Simulation summary

- In6PSb5 in P3m1: PBEsol (remark: without LO-TO splitting) highest Γ-point phonon frequency 292 cm^-1
- Li2MgCdBiSb in Pmm2, +3.6% shear deformation between [001] and [100]: HSE06 (remark: without LO-TO splitting) highest Γ-point phonon frequency 312 cm^-1
- 8H-silicon carbide in P63mc, under uniaxial strain of +3% in the [1-100] direction, other dimensions fixed: PBEsol (remark: without LO-TO splitting) highest Γ-point phonon frequency 924 cm^-1; vs experimental value: unstrained SiC (3-layer polytype, F-43m): highest zone-centre phonon 795 cm⁻¹ (Raman)
- SrGeCl6 in Fm-3m: PBEsol (remark: without LO-TO splitting) highest Γ-point phonon frequency 335 cm^-1
- Cs2TlPO4 in Imm2: MACE-MPA-0 (machine-learned potential) (remark: without LO-TO splitting) highest Γ-point phonon frequency 946 cm^-1
- NiC2N2SeS in Cm: r2SCAN+rVV10 (remark: without LO-TO splitting) highest Γ-point phonon frequency 2195 cm^-1
- InAl3AsSb3 in R3m, lattice parameters set to InAl3PSb3 values: HSE06 (remark: without LO-TO splitting) highest Γ-point phonon frequency 348 cm^-1
- NaMg4Sb3 in P4/mmm, at 2 GPa: MACE-MPA-0 (machine-learned potential) (remark: without LO-TO splitting) highest Γ-point phonon frequency 260 cm^-1